DFT results

SevenNet-l3i5 (machine-learned potential) gives MnPt2Co (I4/mmm, #139) (remark: not the ground state) a formation energy of -0.25 eV per atom.
GW (G0W0 from r2SCAN) predicts that Li2BaNb2O7 (I4/mmm, #139) has a theoretical smallest direct gap of 3.358 eV.
PBEsol+SOC predicts that BaMn2Sn2 (I4/mmm, #139) has a density of states within about 0.2 eV of the Fermi level of 0.408 states/eV per atom, a largest spin moment on one atom of 3.504 μB and a largest orbital moment on one atom, in size of 0.029 μB.
OFR2 gives CH4N2Se (Pnma, #62) a mean electron effective mass of 1.50 electron masses.
r2SCAN gives Zr4Ti2BSb2 (Amm2, #38) (biaxially strained by +1% in the (100) plane) a theoretical band gap of 0.00 eV.
PBEsol predicts that P2O2Se (I4/mmm) has a density of states within about 0.2 eV of the Fermi level of 0.144 states/eV per atom.
r2SCAN predicts that KSnAs (P63mc, #186) (biaxially strained by -2% in the (10-10) plane) has a volume of 30.8 Å³ per atom. In experiments on unstrained KSnAs (P63mc), the volume is 31.21 Å³/atom (diffraction).
HSE06+D3 predicts that Ga4Al4Se7S (P3m1) has a volume of 24.8 Å³ per atom.
DD-r2SCANH predicts that Sr2LuIn3O8 (R-3m, #166) has a theoretical smallest direct gap of 4.658 eV.
PBEsol gives Li2RaGeSe4 (I-42m, #121) a mean electron effective mass of 0.39 electron masses.
PBEsol gives BaGa2B2O7 (R32, #155) (remark: doubtful) a hole mass (harmonic mean over directions) of 8.178 m_e.
SOGGA predicts that RhAu8 (I4/mmm, #139) ([001] axis strained uniaxially by +3%) has a volume of 16.4 Å³ per atom.